LiGa2Al4SnAs7 (R3m, rhombohedral) / r2SCAN / energy of formation -0.53 eV/atom
CrHfSbO6 (P2_1/c, monoclinic) / Boltzmann equation in r²SCAN+U / share of the lattice thermal conductivity that is tunnelling between modes at 300 K by the Boltzmann equation in r2SCAN+U 3.85 % / mean width of the phonons, as a share of their frequency, at 300 K by the Boltzmann equation in r2SCAN+U 0.91 %
Zr6AlO (R-3, rhombohedral) / r2SCAN / density 6.18 g/cm³ / energy above competing phases 89 meV/atom / cohesive energy 5.90 eV/atom / states at Fermi level 0.87 per eV per atom
Ba3AuSn33 (R3m, rhombohedral) / r2SCAN / shear modulus 14 GPa / Young's modulus 37 GPa
Ba3MgTe2S3 (P-62m, hexagonal) / r²SCAN+rVV10 / bulk modulus 30 GPa
Y2InB2 (P-6m2, hexagonal) / r2SCAN / energy of formation -0.51 eV/atom
HgNiPtO4 (P4_122, tetragonal), temperature: 300, grain: 50 / Boltzmann equation in r²SCAN+U / mean width of the phonons, as a share of their frequency, at 300 K by the Boltzmann equation in r2SCAN+U 1.66 % / share of the lattice thermal conductivity that is tunnelling between modes at 300 K by the Boltzmann equation in r2SCAN+U 10.28 %
Mg3W2Mo3N10 (Cmcm) / HSE06 / calculated band gap 0.00 eV
YGaSi (P-6m2, hexagonal) / r2SCAN / shear modulus 52 GPa / Young's modulus 132 GPa
CoIr2S4 (Fd-3m, cubic) / r²SCAN+rVV10 / density 7.96 g/cm³ / energy above competing phases 12 meV/atom / cohesive energy 5.14 eV/atom
Hf3ReRh2 (P4/mmm, tetragonal) / r2SCAN / density 14.92 g/cm³ / energy above competing phases 15 meV/atom / cohesive energy 7.07 eV/atom / states at Fermi level 0.45 per eV per atom
Rb4FeCrO8 (Cm, monoclinic) / r²SCAN+U / bulk modulus 29 GPa
Ba3SnTe4Br2 (Cmc2_1, orthorhombic) / r2SCAN / density 4.68 g/cm³ / energy above competing phases 15 meV/atom / cohesive energy 3.78 eV/atom
HfCoAl2 (Cmcm, orthorhombic) / r2SCAN / energy of formation -0.52 eV/atom
Dy6CdTiO12 (Cm) / r2SCAN / energy of formation -3.54 eV/atom
AgP2 (P21/c), temperature: 300 / r2SCAN / lattice thermal conductivity along c at 300 K by the Boltzmann equation in r2SCAN 1.57 W/(m K); vs expt.: thermal conductivity 1.2 W/(m K) (polycrystal, 295 K, less the electrons' part, lattice part of the measured thermal conductivity)
LiNiO2 (P2_1/m, monoclinic) / r²SCAN+U / net moment 0.00 μB/atom
β-ReO2 / r²SCAN+rVV10 / bulk modulus 300 GPa
VRuP (F-43m, cubic) / r2SCAN / calculated band gap 0.36 eV
TlSbSeS (P-1, triclinic) / r²SCAN+rVV10 / net moment 0.00 μB/atom
LiInTe2 (Pmc21) / r²SCAN+rVV10 / density 4.79 g/cm³ / energy above competing phases 6 meV/atom / cohesive energy 3.06 eV/atom; vs expt.: LiInTe2 (tetragonal, I-42d): density 4.87 g/cm³
SnSeS (P-3m1), temperature: 300 / r²SCAN+rVV10 / lattice thermal conductivity in r2SCAN with dispersion forces at 300 K in the best direction 11.8 W/(m K) / mean lattice thermal conductivity with one isotope of each element at 300 K by the Boltzmann equation in r2SCAN 8.35 W/(m K) / share of the heat-carrying phonons' scattering that is by four-phonon collisions at 300 K by the Boltzmann equation in r2SCAN 4.6 % / free path beyond which half of the heat is carried at 300 K by the Boltzmann equation in r2SCAN 43.2 nm / lattice thermal conductivity along a at 300 K by the Boltzmann equation in r2SCAN 11.85 W/(m K) / lattice thermal conductivity along b at 300 K by the Boltzmann equation in r2SCAN 11.85 W/(m K)
Ba4SrLa3Zn3TaO15 (P63mc) / r2SCAN / volume 15.7 Å³/atom
Sc4Zr3O12 (P-1, triclinic) / HSE06 / calculated band gap 5.77 eV